CdS2O7 (P-1) | PET-OMat-S (machine-learned potential) (remark: without LO-TO splitting) | maximum zone-center phonon frequency (no LO-TO splitting) 1262 cm-1
LaSH (P-6m2), under an applied pressure of 3 GPa | DFT-LDA | hole eff. mass (directional harmonic avg.) 0.385 m_e
In5GaTe8 (I-4) | OFR2 (remark: doubtful: it includes the strain energy of another functional's geometry) | ΔH_f -0.30 eV atom⁻¹
Ta4InSnC2 (P-6m2) | GGA-PBEsol | elastic modulus C33 289.9 GPa | elastic modulus C44 110.8 GPa | isotropic Poisson ratio (VRH) 0.282 | speed of sound (longitudinal, polycrystalline) 4.858 km s⁻¹ | transverse elastic wave velocity in the polycrystal 2.678 km s⁻¹ | θ_D^el 357.6 K
Pb2Cd2SnSe5 (P-1), under an applied pressure of 1 GPa | r²SCAN | mean atomic volume 26.0 Å³/atom
hexagonal WC, under uniaxial strain of +2.4% in the [1-100] direction, other dimensions fixed | r2SCAN+SOC | mean density of states in a window of roughly ±0.2 eV centred on E_F 0.138 states/eV per atom | strain energy E_s 13.22 meV per atom | applied uniaxial stress (σ > 0 for tension) 16.51 GPa
CsTaCl6 (F-43m) | HSE | theoretical lowest direct bandgap 4.162 eV | arithmetic mean of the Voigt and Reuss shear moduli 1.41 GPa | VRH-averaged elastic modulus E 3.81 GPa | elastic modulus C11 5.54 GPa | elastic modulus C12 3.74 GPa | elastic modulus C44 1.90 GPa
MnCo4In5 (P4/mmm) | GGA-PBEsol | D_calc 9.601 g/cm3 | mean NN distance 2.673 angstrom | lattice constant a 3.052 angstrom | c-axis length 16.06 angstrom | mean first-shell distance at the In site 2.766 angstrom
LiSmPd2P2 (P-3m1), uniaxially strained by +1.2% along [1-100] | BEEF-vdW | mean density of states in a window of roughly ±0.2 eV centred on E_F 1.458 states/eV per atom | electron spin polarization in an energy window around E_F 66.41 % | maximum spin magnetic moment on a single atom 5.368 μB
La3Rh4Si4 (Immm) | BEEF-vdW | mean atomic volume 19.9 Å³/atom
V3Pt4 (I4/mmm) | GGA-PBEsol | mean density of states in a window of roughly ±0.2 eV centred on E_F 1.032 states/eV per atom
MgSiO3 post-perovskite (Cmcm) | TPSS | m_e* 0.38 m_e
monoclinic Ba2BiTaO6, uniaxially strained by -4.5% along [010] | PBE0 | theoretical lowest direct bandgap 3.983 eV [experiment: Ba2BiTaO6 (R-3): band gap 3.2 eV (film, 40 nm, optical absorption)]
NiAs-type AlP, (11-20)-plane biaxial strain: -2.25%, cell clamped out of plane | WC | mean density of states in a window of roughly ±0.2 eV centred on E_F 0.138 states/eV per atom
TiNiCo6 (P4/mmm), P4/mmm configuration, 67% heteroatomic pairs | N12 | theoretical E_gap 0.00 eV
NaN3 (R-3m) | GGA-PBEsol | static dielectric constant κ 4.9 [experiment: static permittivity 6.4]
Pd2MnGa (Fm-3m), under an applied pressure of 5 GPa | GGA-PBEsol | lattice constant a 6.043 angstrom | D_calc 10.16 g/cm3 | mean NN distance 2.617 angstrom | shortest center-to-vertex distance in the Mn coordination polyhedron 2.617 angstrom | longest Mn bond length in the first coordination shell 2.617 angstrom | volume change -2.674 % [experiment: Pd2MnGa (Fm-3m) at ambient pressure: a = 6.164 Å (130 K, powder X-ray diffraction)]
W3Mo4 (Fmm2), +0.8% uniaxial strain along [001] | MACE-MPA-0 (machine-learned potential) | strain energy E_s 1.056 meV per atom | applied uniaxial stress (σ > 0 for tension) 2.660 GPa
Ag2HgSiS3Se (Cm) | DFT-LDA | theoretical E_gap 0.27 eV
RhZn7 (Fm-3m) | MACE-MPA-0 (machine-learned potential) | speed of sound (longitudinal, polycrystalline) 4.155 km s⁻¹ | transverse elastic wave velocity in the polycrystal 2.050 km s⁻¹ | θ_D^el 281.9 K
Cd2SnZn2Te5 (Cc) | GGA-PBEsol | m_e* 0.25 m_e
VCoSi (R-3m) | HISS+SOC | theoretical E_gap 0.75 eV
Ni7CuN2 (P4/mmm), constrained to the Mn7CuN2 lattice | HSE12s | maximum spin magnetic moment on a single atom 0.992 μB
Pt3Au (Pm-3m) | GGA-PBEsol | mean atomic volume 15.5 Å³/atom